First-principles data

r²SCAN predicts that Nb₂CS MAX phase [P6₃/mmc, #194] has a formation energy per atom of -0.98 eV per atom.
GGA-PBE predicts that SnGeSi [P3m1, #156] (remark: doubtful) has a density of states within about 0.2 eV of the Fermi energy of 0.064 states/eV per atom.
GGA-PBEsol gives NbMo₃ [R-3m, #166] a lowest ω_opt(Γ) (< 0 if imaginary) of 162.1 cm-1.
HSE06@PBE predicts that a 2D sheet of gallium(II) sulfide (lattice fixed to that of GaSe) has a calculated band gap of 2.45 eV.
GFN1-xTB (tight binding) gives brookite titanium dioxide (biaxial ε_∥ = -3%, (001) plane) a total energy per atom referenced to zero strain of 15.49 meV atom⁻¹ and an average in-plane stress (tensile positive) of -8.892 GPa.
GGA-PBE gives La₂TiBiO₆ [R3, #146] a highest spin magnetic moment among all atomic sites of 0.750 Bohr magnetons.
MACE-MPA-0 (machine-learned potential) predicts that YAuAl [F-43m, #216] has a longitudinal acoustic velocity (polycrystalline average) of 3.604 km s⁻¹, a transverse sound velocity v_t of the polycrystalline aggregate of 1.716 km s⁻¹ and a Debye temperature Θ_D from the average sound velocity of 197.9 K.
LDA predicts that ScTiN₂ [Pmmn, #59] has a density of states within about 0.2 eV of the Fermi energy of 0.301 states/eV per atom.
GFN1-xTB (tight binding) gives c-titanium disulfide (biaxial ε_∥ = +1.5%, (001) plane) a lowest ω_opt(Γ) (< 0 if imaginary) of -35.11 cm-1.
PW91 predicts that zinc metasilicate [C2/m, #12] ([010] axis strained by -2.25%, remaining dimensions unchanged) has a total energy per atom referenced to zero strain of 5.644 meV atom⁻¹ and a σ (uniaxial, tension positive) of -8.194 GPa.
vdW-DF-C09 gives Ta₅MoN₆ [P-6m2, #187] (biaxial ε_∥ = -1.2%, (0001) plane) a density of states within about 0.4 eV of the Fermi energy of 0.181 states/eV per atom, a total energy per atom referenced to zero strain of 7.636 meV atom⁻¹ and an average in-plane stress (tensile positive) of -9.664 GPa.
GGA-PBEsol predicts that ordered Mg₀.₅Zn₀.₅WO₄ [P2, #3] (under uniaxial strain of -2.4% in the [001] direction) has a m_h* (harmonic average over directions) of 2.401 m0, a total energy per atom referenced to zero strain of 4.374 meV atom⁻¹ and a σ (uniaxial, tension positive) of -5.119 GPa.
MACE-MPA-0 (machine-learned potential) predicts that MnPtNi₂ [C2/m, #12] has a bulk modulus B_0 of 171 GPa.
HSE06@PBE predicts that SnAl₂HfO₆ [P4/mmm, #123] has a calculated band gap of 2.69 eV.
EAM (force field) predicts that MoPb₂ [P6₄22, #181] (under uniaxial strain of -0.75% in the [1-100] direction) has a total energy per atom referenced to zero strain of 0.381 meV atom⁻¹ and a σ (uniaxial, tension positive) of -0.646 GPa.
PBE+D3(BJ) predicts that AgPbF₆ [P-1, #2] (remark: doubtful: it includes the strain energy of another functional's geometry) has a formation energy per atom of -1.59 eV per atom.
GGA-PBEsol gives ordered Sn₀.₂₅Si₀.₂₅Ge₀.₅ [Pmm2, #25] (biaxially strained by -3% in the (010) plane, cell otherwise fixed) a total energy per atom referenced to zero strain of 24.37 meV atom⁻¹ and an average in-plane stress (tensile positive) of -5.397 GPa.
HSE06@PBE gives monoclinic gallium(III) sulfide [Cc, #9] (remark: doubtful) a calculated band gap of 2.74 eV. Experimentally, it has an optical gap of 3.44 eV (α, monoclinic).
rev-vdW-DF2 gives AlB₃N₃P [P-6m2, #187] a cell parameter a of 3.097 Å, a c-axis length of 12.68 Å, a crystal density of 2.087 g/cc and an average nearest-neighbor distance of 1.788 Å.
rev-vdW-DF2 gives InLiO [P4/mmm, #123] a V/N of 13.8 A^3/atom.
revPBE predicts that rhenium ditelluride [P-3m1, #164] (remark: doubtful: it includes the strain energy of another functional's geometry) has an E − E_2H of 114.9 meV atom⁻¹.
LDA predicts that AlGa₂N₃ [Cmcm, #63] has a m_h* (harmonic average over directions) of 0.428 m0.
GGA-PBEsol gives Chevrel-phase LiMo₆Se₈ (under uniaxial strain of +1% in the [1-100] direction) a density of states within about 0.4 eV of the Fermi energy of 0.548 states/eV per atom, a total energy per atom referenced to zero strain of 0.206 meV atom⁻¹ and a σ (uniaxial, tension positive) of 0.310 GPa.
SevenNet-0 (machine-learned potential) gives CoF2 [P42/mnm] a V/N of 12.1 A^3/atom. Experimentally, CoF2 (P42/mnm) has a volume of 11.68 Å³/atom (diffraction).